Calculated properties

crystal, space group, case, method, calculated electronic band gap [eV], measured
PtSSe, -, "2D sheet, +4.8% equibiaxial in-plane strain", PBEsol, 1.2, -
W2S3Se, -, 2D sheet, GFN1-xTB (tight binding), 2.1, -
rocksalt InN, -, -, LAK, 0.5, "InN (phase not stated): band gap = 0.7 eV (298 K, low doping, approximate)"
Ga2AlAs3, I-4m2, -, GW (G0W0@PBEsol), 1.7, -
rhombohedral NaNbO3, R3c, +2.4% (0001) biaxial strain, HSEsol, 3.9, "NaNbO3 (Pbcm): optical gap = 3.5 eV (at an unstated temperature, by electron energy-loss spectroscopy, on a polycrystal)"
ScGaN2, P3m1, -1% (11-20) biaxial strain, LDA, 2.0, -
BaZrO3, I4/mcm, -, GW (G0W0@PBEsol), 4.8, "BaZrO3 (cubic perovskite, Pm-3m): band gap = 4.74 eV (UV-visible transmittance)"
Mg2HgZnS4, Cm, -, PBE, 1.6, -